First-principles data

compound & space group & system & experimental value & theory & remark & computed minimum direct band gap [eV] \\
\hline
rhombohedral WCl$_{6}$ & R$\bar{3}$ & - & - & r2SCAN & - & 2.02 \\
orthorhombic CsBi$_{3}$Se$_{5}$ & Pnma & on the r2SCAN+rVV10 structure & - & HSE06 with spin-orbit coupling & - & 0.99 \\
orthorhombic Gd$_{4}$GaSbS$_{9}$ & Aea2 & - & band gap = 2.41 eV (orthorhombic) & HSE06 & - & 3.19 \\
SmAlO$_{3}$ perovskite & - & - & - & optB88-vdW & 4f levels left out & 4.77 \\
orthorhombic KGaSnSe$_{4}$ & I222 & - & KGaSnSe4 (γ, cubic, Pa-3): band gap = 2.1 eV & vdW-DF-cx & - & 1.49 \\
cubic Tl$_{3}$TaS$_{4}$ & I$\bar{4}$3m & - & band gap = 2.6 eV & r²SCANh & - & 3.48 \\
orthorhombic Ba$_{4}$B$_{11}$O$_{20}$F & Cmc2$_{1}$ & on the r2SCAN structure & - & LC-ωPBE & - & 12.31 \\
magnesite (MgCO$_{3}$) & - & - & - & MS2 & - & 6.24 \\
chalcopyrite CuAlSe$_{2}$ & I$\bar{4}$2d & on the r2SCAN structure & band gap = 2.7 eV & HSE06 with spin-orbit coupling & - & 2.24 \\
wurtz-stannite AgCd$_{2}$GaS$_{4}$ & - & on the r2SCAN structure & band gap = 2.28 eV (single crystal, 297 K, optical absorption edge) & HSE06 & - & 2.22 \\
CsLiSO4 & Pnma & - & - & r²SCANh & - & 7.00 \\
orthorhombic Ba$_{2}$YInTe$_{5}$ & Cmc2$_{1}$ & on the r2SCAN+rVV10 structure & band gap = 1.36 eV (powder, diffuse reflectance) & evGW0 & - & 1.90 \\
IrSe2 & Pnma & - & - & HSE06+D3 & - & 1.18 \\
tetragonal TlSe & I4/mcm & - & smallest direct gap = 1.05 eV (along c, polarised optical measurement) & r²SCAN, corrected for spin-orbit coupling & - & 0.82 \\
kesterite-type copper zinc germanium sulfide & - & - & band gap = 2.25 eV (single crystal, spectroscopic ellipsometry at room temperature) & optB86b-vdW & - & 0.56 \\
chalcopyrite CuInSe$_{2}$ & - & - & band gap = 1.04 eV (chalcopyrite) & B3LYP & - & 0.91 \\
monoclinic SnNb$_{2}$O$_{6}$ & C2/c & on the r2SCAN structure & - & G0W0@r²SCAN & - & 3.20 \\
zircon-type NdVO$_{4}$ & - & on the r2SCAN structure & optical gap = 3.72 eV (zircon, single crystal, 298 K, UV-vis absorption) & B3LYP & 4f levels left out & 4.81 \\
Ba2GdInTe5 & Cmc21 & - & - & PBE0 & - & 2.11 \\
SrHI3O9 & P21/c & on the r2SCAN structure & - & G0W0@r²SCAN, plus r²SCAN's shift by spin-orbit coupling & - & 5.30 \\
monoclinic Sr$_{2}$YTaO$_{6}$ & P2$_{1}$/c & - & optical gap = 4.7 eV (at room temperature, from the onset of optical absorption) & HSE06+D3 & - & 5.63 \\
monoclinic LiSrBO$_{3}$ & P2$_{1}$/c & on the r2SCAN structure & - & HSE06 with spin-orbit coupling & - & 6.49 \\
NaSb & P21/c & - & band gap = 0.82 eV & r²SCAN0 & - & 1.89 \\
beta-CdTeO3 & Pnma & on the r2SCAN structure & - & HISS & - & 4.49 \\